A two-dimensional structure of ordered GaTe<sub>0.5</sub>Se<sub>0.5</sub> (space group R3m, #160) (1 monolayer) was studied in HSE06@PBE, where its calculated electronic band gap equals 1.93 eV. In experiments on GaTe0.5Se0.5 (alloy, monoclinic, C2/m), the band gap is 1.8 eV (nanostructure, photoluminescence).

Within HSE06@PBE, ordered Ge<sub>0.5</sub>Si<sub>0.5</sub>O<sub>2</sub> (space group C222<sub>1</sub>, #20) is found to have a calculated max. energy gap near E<sub>F</sub> of 6.142 eV and a calculated HOMO-LUMO energy gap ΔE<sub>HL</sub> of 6.142 eV.